| Crystal | Symmetry | System | Functional | Remark | Result | measured |
|---|---|---|---|---|---|---|
| Al3 Pt1 Ru2 | #65 | - | PET-OMat-S (machine-learned potential) | - | min. optical phonon freq. at Γ (imag. as negative) 105.9 cm^-1 | - |
| Mn3 Pt2 | #123 | -2% axial strain in the [100] direction | PBEsol+SOC | not the ground state; doubtful | electronic DOS in a window of about ±0.2 eV centered on the Fermi energy 0.932 states/eV per atom; largest local spin magnetic moment μ_spin 3.577 Bohr magnetons; largest absolute orbital contribution to an atom's magnetic moment 0.028 Bohr magnetons | - |
| Si2 Ti1 V1 | #31 | - | LDA | doubtful: it includes the strain energy of another functional's geometry | formation energy per atom -0.65 eV atom⁻¹ | - |
| Al2 Ni1 Ti1 | #156 | - | SevenNet-l3i5 (machine-learned potential) | without LO-TO splitting | top zone-centre optical mode 358 cm^-1 | - |
| Bi4 O7 | #2 | - | r²SCAN+D3(BJ) | - | calculated electronic band gap 1.53 eV | band gap = 1.82 eV (powder, UV-vis diffuse reflectance) |
| Al1 In4 N5 | #119 | - | HSE | - | formation energy per atom -0.18 eV atom⁻¹ | - |
| LiYTe2 | R-3m | - | GGA-PBEsol | - | electron effective mass 0.36 m_e | - |
| Cd2 K1 Mg2 P3 | #166 | - | LDA | - | harmonic mean of the directional hole effective masses 0.139 m_e | - |
| Ag2 Ba1 Ca1 Sn2 | #44 | - | GGA-PBEsol | - | bulk modulus 49 GPa | - |
| Al6 Co1 Ni2 Pt1 Ru2 | #107 | - | HSE | - | formation energy per atom -0.88 eV atom⁻¹ | - |
| HfPdGe | Pnma | - | GGA-PBEsol | - | V/N 16.4 Å3/atom | - |
| Ba1 O3 Pd1 | #182 | - | GGA-PBEsol | - | formation energy per atom -1.56 eV atom⁻¹ | - |
| arsenopyrite-type RuSbTe | #14 | - | r²SCAN | - | calculated electronic band gap 0.94 eV | band gap = 0.5 eV |
| Al1 In1 N3 Sc1 | #164 | - | MS0 | - | harmonic mean of the directional hole effective masses 0.629 m_e | - |
| Ge1 K6 Pb1 Se6 | #8 | - | r²SCAN | - | average distance between Ge and its 4 nearest neighbours 2.433 angstrom; average distance between Pb and its 4 nearest neighbours 2.663 angstrom | - |
| Al2 Co6 Hf3 In1 | #71 | - | HSE | - | calculated electronic band gap 0.00 eV | - |
| Ge1 Pt3 Si2 Ti3 | #44 | - | HSE12s | - | calculated electronic band gap 1.63 eV | - |
| Mg3 Mn3 Se4 Te2 | #156 | - | LDA | not the ground state | largest local spin magnetic moment μ_spin 4.825 Bohr magnetons | - |
| Ge2 Nb2 O7 | #12 | - | HSE | - | V/N 12.9 Å3/atom | - |
| Pb1 Sn1 Ti6 | #38 | - | HISS | - | calculated electronic band gap 0.00 eV | - |
| Mg₃BN₃ (magnesium boronitride) | #194 | (0001) in-plane biaxial strain of -0.75% | rVV10 | - | strain-induced change in total energy 0.956 meV atom⁻¹; average in-plane stress (tensile positive) -1.639 GPa | - |
| Al6 Ga4 Ta1 Zr1 | #121 | - | HSE | - | formation energy per atom -0.21 eV atom⁻¹ | - |
| Al3 As2 In1 N2 | #8 | - | HSE | - | V/N 16.7 Å3/atom | - |
| Se2 Te1 Zn3 | #44 | - | Stillinger-Weber (force field) | without LO-TO splitting | top zone-centre optical mode 324 cm^-1 | - |